DFT results

Calculations on GeBiSbSe4 (I-4m2, #119) with GGA-PBE yield a volume of 28.0 Å^3/atom.

Experiment gives PtFe (P4/mmm) at ambient pressure a volume of 13.70 Å³/atom (diffraction). With MACE-MPA-0 (machine-learned potential), we obtain for PtFe (Pm-3m) (at 7.5 GPa) a volume of 14.0 Å^3/atom.

Calculations on Cu3TiO4 (P2/m, #10) (pressure: 1.5 GPa) with MACE-MPA-0 (machine-learned potential) yield a volume of 11.9 Å^3/atom.

Calculations on GeBi2SeTe3 (Imm2, #44) with GGA-PBEsol yield a volume of 31.7 Å^3/atom.

Calculations on GaScN2 (R-3m, #166) (ε_[0001] = -1.5%, uniaxial) with MACE-MPA-0 (machine-learned potential) yield a volume of 10.4 Å^3/atom.

Calculations on HgPb2SeTe2 (P3m1, #156) with GGA-PBEsol yield a volume of 39.3 Å^3/atom.

With PET-OMat-S (machine-learned potential), we obtain for CoPt2CrO4 (P-1, #2) a volume of 11.1 Å^3/atom.

With GGA-PBEsol, we obtain for Al2ScLaO6 (P21/c, #14) a volume of 12.2 Å^3/atom.

Calculations on AlInPAs (R3m, #160) with PBEsol+D3 yield a volume of 24.0 Å^3/atom.

Experimentally, Ti (Im-3m) has a volume of 17.68 Å³/atom (298 K, diffraction). With GFN1-xTB (tight binding), we obtain for Ti (titanium) (Im-3m, #229) a volume of 17.7 Å^3/atom.

With GGA-PBEsol, we obtain for Al6Zn3Nb4Si3 (Pmm2, #25) a volume of 15.0 Å^3/atom.

With r²SCAN, we obtain for Y3ScCu4 (Im-3m) (+1.5% biaxial strain in the (001) plane) a volume of 20.1 Å^3/atom.

With GGA-PBEsol, we obtain for ZnBe3O3S (Pm, #6) a volume of 9.9 Å^3/atom.

With rev-vdW-DF2, we obtain for ZnPbSe2 (P-6m2, #187) a volume of 30.9 Å^3/atom.

With GGA-PBE, we obtain for RhRe (P4/mmm, #123) a volume of 14.4 Å^3/atom.

In experiments on unstrained GaP (F-43m), the volume is 20.24 Å³/atom (diffraction). With r²SCAN, we obtain for GaP (R-3m) (+0.75% biaxial strain in the (0001) plane) a volume of 20.9 Å^3/atom.

Experiment gives HMnO2 (P21/c) at ambient pressure a volume of 8.45 Å³/atom (diffraction). With r²SCAN, we obtain for manganite (HMnO2) (pressure: 8 GPa) a volume of 7.9 Å^3/atom.

Calculations on SbBAs2 (P-3m1, #164) with DFT-LDA yield a volume of 18.9 Å^3/atom.

Calculations on Na3AsSe4 (P-421c, #114) with SevenNet-l3i5 (machine-learned potential) yield a volume of 26.2 Å^3/atom.

With PBE+D3(BJ), we obtain for Cd2SeTe (R3m, #160) ((0001) in-plane biaxial strain of +1%) a volume of 32.3 Å^3/atom.

With GGA-PBE, we obtain for AlV4C3 MAX phase ((0001) in-plane biaxial strain of +1.5%) a volume of 10.8 Å^3/atom.

Calculations on PbSi2Ge3 (Cm, #8) ((100) in-plane biaxial strain of +0.75%) with MACE-MPA-0 (machine-learned potential) yield a volume of 24.8 Å^3/atom.

With GGA-PBEsol, we obtain for NiCoWSi6 (I4mm, #107) (pressure: 6 GPa) a volume of 13.2 Å^3/atom.

Calculations on MoW4N5 (P-6m2, #187) ((0001) in-plane biaxial strain of +0.8%) with PET-MAD-S 1.6 (machine-learned potential) yield a volume of 10.2 Å^3/atom.

With GGA-PBE, we obtain for zinc-blende AlP (F-43m) (-2% biaxial strain in the (001) plane) a volume of 20.7 Å^3/atom.

With DFT-LDA, we obtain for NiCu (C2/m) a volume of 10.4 Å^3/atom.

With GGA-PBE, we obtain for SnCa2TeO6 (C2/m, #12) a volume of 13.8 Å^3/atom.

When unstrained Mg3Sb2 (P-3m1) is measured, the volume is 26.18 Å³/atom (diffraction). Calculations on Mg3Sb2 (magnesium antimonide) (P-3m1, #164) (ε_[0001] = -0.8%, uniaxial) with PET-OMat-S (machine-learned potential) yield a volume of 26.4 Å^3/atom.

Calculations on Ni6Pt5Mn (P4/mmm, #123) ((001) in-plane biaxial strain of -1%) with PET-OMat-S (machine-learned potential) yield a volume of 13.0 Å^3/atom.

With r²SCAN, we obtain for Mg3HgS2Se2 (Pmm2, #25) a volume of 25.2 Å^3/atom.

With GGA-PBE, we obtain for SnSi7C8 (Pm, #6) a volume of 11.2 Å^3/atom.

Calculations on Co7Fe9 (Pm-3m, #221) with MACE-MPA-0 (machine-learned potential) yield a volume of 11.7 Å^3/atom.